Computed values

ScGaN2 in P3m1, at 5 GPa; PBEsol; incompressibility 175 GPa
cubic CaMgPt6O8 in Pm-3, #200, +2% (110) biaxial strain; MACE-MPA-0 (machine-learned potential); atomic volume 12.5 Å³/atom
rhombohedral CaZrPd4Bi2 in R-3m, #166, at 4 GPa; PBEsol; mean density of states in a window of roughly ±0.2 eV centred on E_F 0.262 states/eV per atom
α-magnesium orthosilicate, at 2.5 GPa; r2SCAN; lattice parameter a 10.08 Å; lattice constant b 5.925 Å; unit-cell parameter c 4.728 Å; calculated density 3.308 g/cm^3; mean nearest-neighbour distance 1.749 Å; min. Mg–1NN distance 2.027 Å; vs measured: Mg2SiO4 (Pnma): a = 10.207, b = 5.98, c = 4.756 Å (298 K, diffraction, on the paper's own axes); Mg2SiO4 (Pnma) at ambient pressure: density 3.222 g/cm³ (300 K)
orthorhombic Ta3CN2 in Amm2, #38; r2SCAN; formation energy per atom -1.05 eV atom⁻¹
PbSnZr2O6 in P4/mmm; revTPSS (remark: doubtful); hole effective mass m_h* harmonically averaged over directions 0.415 m_0
face-centered cubic ruthenium; PBE; mean density of states in a window of roughly ±0.2 eV centred on E_F 1.113 states/eV per atom; average electron speed at the Fermi level 6.677 10⁵ m/s; VRH shear modulus G 188.4 GPa; Hill Young's modulus E_H 469.4 GPa; c11 470.3 GPa; c12 226.0 GPa; vs measured: Ru (hcp, P63/mmc): shear modulus 173 GPa (298 K, annealed), Young's modulus 432 GPa
bcc strontium; AM05; mean density of states in a window of roughly ±0.2 eV centred on E_F 1.376 states/eV per atom; average electron speed at the Fermi level 2.668 10⁵ m/s
SiCO4 in P2, +4.5% biaxial strain in the (001) plane, other dimensions held; PBEsol; lowest optical phonon frequency at Γ (imaginary shown as negative) 85.86 cm^-1
rhombohedral LiAgF2 in R-3m, #166; PBE; computed band-gap energy 1.87 eV
trigonal Ba2SbNbTe6 in P-3m1, #164, at 1 GPa; HSE06; computed band-gap energy 0.00 eV
cubic CaCu3Pt4O12 in Im-3, #204, lattice parameters set to CaCu3Mn4O12 values; PBE; maximum atom-resolved spin moment 0.511 μB
molybdomenite (lead selenite), +1% [100] uniaxial strain; PBE0@PBE; computed band-gap energy 4.70 eV; vs measured: unstrained PbSeO3 (P21/m): band gap 3.17 eV
monoclinic MgZnO2 in Cm, #8, +1.5% [001] uniaxial strain; r2SCAN; hole effective mass m_h* harmonically averaged over directions 0.979 m_0
orthorhombic AgCuO in Cmme, #67, uniaxial [001] strain of +3.6%, laterally clamped; PBE; mean nearest-neighbour distance 1.953 Å; min. Cu–1NN distance 1.839 Å; maximum distance from Cu to its first-shell neighbors 1.839 Å
tetragonal Sr2FeNbO6 (strontium iron niobate) in P4/mmm, #123; PBE; atomic volume 12.8 Å³/atom
orthorhombic Nb2AsP in Imm2, #44, -1% (001) biaxial strain; PBE; maximum distance from Nb to its first-shell neighbors 2.627 Å; strain component in the direction normal to (001) 1.001 %
TiSiN2O in Cc, -1% uniaxial strain along [001]; PBEsol; lattice parameter a 9.558 Å; lattice constant b 5.829 Å; unit-cell parameter c 5.035 Å; calculated density 2.841 g/cm^3; mean nearest-neighbour distance 1.709 Å; min. Ti–1NN distance 1.811 Å
hexagonal NaMg14Ta in P-6m2, #187; PBEsol; calculated density 2.562 g/cm^3; mean nearest-neighbour distance 3.062 Å; lattice parameter a 6.330 Å; unit-cell parameter c 10.16 Å; average Ta-site bond length (12 nearest neighbors) 3.087 Å
tetragonal TiIrAl2 in I4/mmm, #139; PBEsol (remark: doubtful: it includes the strain energy of another functional's geometry); formation energy per atom -0.60 eV atom⁻¹
YSc3Al2N6 in C2, -2% biaxial strain in the (001) plane; PBE; maximum distance from N to its first-shell neighbors 2.316 Å; strain component in the direction normal to (001) 0.816 %
cubic HfSiO4 (hafnium silicate) in F-43m, #216, -2.25% (001) biaxial strain; PBEsol; atomic volume 22.6 Å³/atom; vs measured: unstrained HfSiO4 (I41/amd): volume 10.73 Å³/atom (diffraction)
orthorhombic Co3NiAl2 in Amm2, #38; PBEsol; computed band-gap energy 0.00 eV
triclinic Pt2SSe3 in P-1, #2; PBE+D3(BJ); mean density of states in a window of roughly ±0.4 eV centred on E_F 0.217 states/eV per atom; energy relative to the ordered Pm structure 0.168 meV per atom
WMoS4, sheet, on the lattice of WMoSe4; PBE0@PBE; E_vac − E_CBM 4.00 eV
orthorhombic ZrTi2VSi4 in Pmmm, #47; revPBE; computed band-gap energy 0.00 eV
hexagonal ZrNi6Si6 in P6/mmm, #191; r2SCAN; formation energy per atom -0.55 eV atom⁻¹
Ga2AlAs3 in P3m1, +1% uniaxial strain along [11-20]; PBEsol (remark: without LO-TO splitting); highest phonon wavenumber at q = 0 (without LO–TO splitting) 362 cm^-1
vanadium dioxide(R); PBE; calculated density 4.563 g/cm^3; mean nearest-neighbour distance 1.931 Å; lattice parameter a 4.601 Å; unit-cell parameter c 2.851 Å; average V-site bond length (6 nearest neighbors) 1.938 Å; vs measured: density 4.65 g/cm³ (tetragonal, theoretical density), a = 4.551, c = 2.851 Å (rutile type)
CaCl2 in Fm-3m, +3.38% shear strain between [110] and [001]; PW91; lowest optical phonon frequency at Γ (imaginary shown as negative) 131.1 cm^-1; mean clamped-ion dielectric constant 3.094
hexagonal AlB2 (aluminum diboride) in P6/mmm, #191; PET-OMAD-S (machine-learned potential) (remark: without LO-TO splitting); highest phonon wavenumber at q = 0 (without LO–TO splitting) 939 cm^-1; vs measured: highest zone-centre phonon 980 cm⁻¹ (hexagonal AlB2-type, Raman scattering)
trigonal TaWC in P3m1, #156; SevenNet-l3i5 (machine-learned potential); c44 94.36 GPa; ν (Hill average) 0.342; longitudinal sound speed in the polycrystalline material 4.586 km s⁻¹; transverse elastic wave velocity in the polycrystal 2.247 km s⁻¹; Debye temperature from elastic constants 315.2 K